DFT results

CHGNet 0.3.0 (machine-learned potential) run on CuGe3Te4 in Cmmm, -0.8% [001] uniaxial strain finished: total energy per atom referenced to zero strain = 0.104 meV atom⁻¹, σ (uniaxial, tension positive) = -0.159 GPa
optB88-vdW run on tetragonal NbKO3 finished: structural energy difference relative to the Pm-3m form = -4.26 meV atom⁻¹
DFT-LDA run on C15 Cr2Nb, biaxial ε_∥ = +2.4%, (001) plane finished: average DOS within approximately ±0.2 eV of the Fermi level = 1.071 states/eV per atom
HSE06@PBE run on Al2Te3 in R3 finished: computed electronic band gap = 1.39 eV; vs experiment: Al2Te3 (phase not stated): band gap = 2.5 eV
PET-OMat-S (machine-learned potential) run on Sn2HgCa in P4/mmm finished: lowest q = 0 optical phonon frequency ν_opt (minus sign if imaginary) = 45.09 cm⁻¹
DFT-LDA run on Hf2ScAuO6 in Pmm2 (remark: doubtful: it includes the strain energy of another functional's geometry) finished: formation energy = -2.98 eV/atom
PET-MAD-S 1.6 (machine-learned potential) run on 2H-GaAgO2 in P6_3/mmc finished: average volume per atom = 12.0 Å³ per atom; vs experiment: GaAgO2 (Pna21): volume = 13.59 Å³/atom (293 K, diffraction)
DFT (PBEsol) run on AlSc2YN4 in I4/mmm finished: formation energy = -1.69 eV/atom
PET-OMat-S (machine-learned potential) run on TlAgSTe in P1 finished: lowest q = 0 optical phonon frequency ν_opt (minus sign if imaginary) = 23.21 cm⁻¹
PBE+D3(BJ) run on ReMo3S8 in P-6m2, biaxial ε_∥ = -1%, (0001) plane finished: average DOS within approximately ±0.4 eV of the Fermi level = 0.245 states/eV per atom, total energy per atom referenced to zero strain = 2.465 meV atom⁻¹, average of the two in-plane principal stresses (tension taken as positive) = -2.150 GPa
r2SCAN meta-GGA run on PtWSi in Amm2 finished: average DOS within approximately ±0.4 eV of the Fermi level = 0.518 states/eV per atom
r2SCAN meta-GGA run on Sn4Ni5Co3Ti4 in P-43m (remark: doubtful: the average over energy may be far from the value at the Fermi level itself, and can even change the other way) finished: average DOS within approximately ±0.4 eV of the Fermi level = 0.838 states/eV per atom
DFT (PBE) run on Al4NiCo3 in R3, -1% [11-20] uniaxial strain finished: mean transverse strain ε_trans = 0.328 %
DFT (PBEsol) run on MoNbS4 in Pmma, at 2 gigapascals finished: computed electronic band gap = 0.00 eV
HSE06@PBE run on TeSe11 in C2, biaxial ε_∥ = -1.2%, (001) plane finished: computed electronic band gap = 0.72 eV
DFT (PBEsol) run on Ru3Pd3GeSi2 in P-6, lattice parameters set to Pd3Ni3GeSi2 values finished: computed electronic band gap = 0.00 eV
HSE06 hybrid DFT run on GaIn2ScN4 in Cm, biaxial ε_∥ = -1.5%, (001) plane finished: computed electronic band gap = 2.09 eV
DFT-LDA run on 2H-WSe2, biaxial ε_∥ = +2.4%, (0001) plane finished: computed electronic band gap = 0.81 eV; vs experiment: WSe2 (P63/mmc): band gap = 1.2 eV (n-type)
LDA+SOC run on VTiHfN3 in P3m1, lattice parameters set to HfTiNbN3 values finished: average DOS within approximately ±0.2 eV of the Fermi level = 0.511 states/eV per atom
AM05 run on Zr2Ag in I4/mmm finished: average DOS within approximately ±0.2 eV of the Fermi level = 0.612 states/eV per atom, avg. Fermi velocity v_F = 4.189 10⁵ m/s
HSE06@PBE run on smithsonite (ZnCO3) in R-3c, biaxial ε_∥ = -1.5%, (10-10) plane finished: computed electronic band gap = 5.74 eV
GFN1-xTB (tight binding) run on 3R-WS2 finished: compression modulus = 62 GPa; vs experiment: WS2 (P63/mmc): bulk modulus = 61 GPa
DFT (PBEsol) run on Tl3AsO3 in R3m (remark: doubtful) finished: directional harmonic mean hole mass ⟨1/m_h*⟩⁻¹ = 1.043 mₑ
DFT (PBE) run on K3SbS4 in R3c finished: electron band mass = 0.56 mₑ